First-principles data

ZrTaN2 (Pmma), on the lattice of TaNbN2 / WC / N(E) within ~0.2 eV of E$_F$ 0.336 states/eV per atom
Al2TaC2 (Immm) / DFT (r2SCAN) / N(E) within ~0.2 eV of E$_F$ 0.351 states/eV per atom
ZnGaSiN3 (Cc) / DFT-LDA / formation energy from the elements -0.9 eV/atom
Ge$_2$H$_6$KTl (#6) / PET-OMat-S (machine-learned potential) / bulk modulus B 8 GPa
Hf$_2$Ni$_2$Pd$_2$Sb$_4$Ti (#6), at p = 8 GPa / DFT (r2SCAN) / cell parameter a 6.592 Å / unit cell dimension b 4.004 Å / length of lattice vector c 7.509 Å / mass density 10.24 g/cm^3 / ⟨d$_{NN}$⟩ 2.558 Å
Ac$_2$NaRuSe$_6$ (#225) / DFT (r2SCAN) (remark: not the ground state; doubtful) / N(E) within ~0.2 eV of E$_F$ 0.584 states/eV per atom / spin polarization P close to the Fermi level -52.78 %
As$_5$In$_6$P (#21) / DFT (r2SCAN) / formation energy from the elements -0.4 eV/atom
Ag$_2$CuNTe$_4$ (#113) / DFT-LDA / N(E) within ~0.4 eV of E$_F$ 0.523 states/eV per atom
Co$_3$In$_3$Pd$_2$ (#189), lattice fixed to that of Pd$_2$Au$_3$In$_3$ / DFT (r2SCAN) / total magnetic moment per atom 0.7 μB/atom
Rh5Ag (Cmmm) / DFT (r2SCAN) / mass density 12.07 g/cm^3 / ⟨d$_{NN}$⟩ 2.666 Å / cell parameter a 3.850 Å / unit cell dimension b 11.59 Å / length of lattice vector c 3.838 Å / mean distance d$_{avg}$ of the 12 nearest atoms from the Ag site 2.749 Å
AsAu$_2$Se (#166) / PET-MAD-S 1.6 (machine-learned potential) / formation energy from the elements 0.1 eV/atom
Ca$_3$O$_6$S (#148) / WC (remark: without LO-TO splitting) / highest-frequency Γ mode without LO–TO splitting 774 cm-1
Co$_2$O$_4$PtSi (#42) / hybrid DFT (HSE06) / computed band-gap energy 2.0 eV
Nb$_3$Ta$_5$ (#123), lattice fixed to that of V$_3$Ta$_5$ / DFT (r2SCAN) / R at 589 nm 55.09 % / n at 589 nm 2.139 / n at 193 nm 1.694 / k at 193 nm 3.712
CsF$_{10}$P$_2$Rb$_3$ (#25) / r2SCAN+D4 / atomic volume 19 Å³ per atom
Cu$_4$W (#87), lattice fixed to that of WNi$_4$ / DFT (r2SCAN) / ⟨d$_{NN}$⟩ 2.491 Å / mean distance d$_{avg}$ of the 12 nearest atoms from the Cu site 2.521 Å
CdCl$_6$CsIr (#149) / DFT (PBEsol) / C$_{33}$ 20.92 GPa / C$_{44}$ 6.35 GPa / Voigt-Reuss-Hill Poisson ratio ν$_{VRH}$ 0.333 / longitudinal sound speed in the polycrystalline material 2.675 km s⁻¹ / v$_t$ (polycrystal) 1.340 km s⁻¹ / elastic-constant Debye temperature T$_D$ 142.2 K
Nb4CrOsB4 (P4/m) / DFT (r2SCAN) / mass density 9.373 g/cm^3 / ⟨d$_{NN}$⟩ 2.193 Å / cell parameter a 5.944 Å / length of lattice vector c 3.295 Å / mean distance d$_{avg}$ of the 12 nearest atoms from the Os site 2.649 Å
Pb2MgSe3 (Immm), +1% biaxial strain in the (001) plane / DFT (r2SCAN) / atomic volume 27 Å³ per atom
S$_7$Y$_2$Zr$_2$ (#227) / SevenNet-0 (machine-learned potential) (remark: without LO-TO splitting) / highest-frequency Γ mode without LO–TO splitting 366 cm-1
CoF$_6$Sc (#148) / hybrid DFT (HSE06) / total magnetic moment per atom 0.5 μB/atom
Y3CoTe (P21/m) / hybrid DFT (HSE06) / formation energy from the elements -0.6 eV/atom
Al$_2$MgO$_6$Sn (#164) / HSE06+D3 / computed band-gap energy 1.7 eV
Hf3VTe8 (R-3m) / DFT-LDA (remark: doubtful) / total magnetic moment per atom 0.1 μB/atom
SeV$_2$ (#129) / HSEsol / N(E) within ~0.2 eV of E$_F$ 0.470 states/eV per atom
Cl$_6$GaTl (#5) / HSE06+D3 / computed lowest direct bandgap 3.802 eV / optical transition energy (median) 9.605 eV
double perovskite Ca$_3$O$_6$W, under uniaxial strain of +2.4% in the [100] direction, other dimensions fixed / DFT-LDA / computed band-gap energy 3.0 eV [lab value: unstrained Ca3O6W (P21/c): band gap 3.6 eV (powder, diffuse reflectance)]
Cd$_2$OSe (#129) / hybrid DFT (HSE06) / computed band-gap energy 0.5 eV
Bi8O8Te3S (P4/mmm), +3% shear strain between [110] and [001] / DFT (PBEsol) / N(E) within ~0.4 eV of E$_F$ 0.043 states/eV per atom / ΔE vs. the undeformed cell 1.214 meV/atom / shear stress τ 0.690 GPa
O$_8$Ru$_3$V (#12), at p = 5 GPa / DFT-LDA / atomic volume 10 Å³ per atom
Cu$_3$NiRu (#44) / DFT (r2SCAN) / cell parameter a 2.523 Å / unit cell dimension b 3.642 Å / length of lattice vector c 12.77 Å / mass density 9.916 g/cm^3 / ⟨d$_{NN}$⟩ 2.503 Å / shortest Cu–neighbor distance in the first coordination shell 2.479 Å
Co$_2$GeSnZn$_2$ (#38) / r2SCAN-L / N(E) within ~0.2 eV of E$_F$ 0.638 states/eV per atom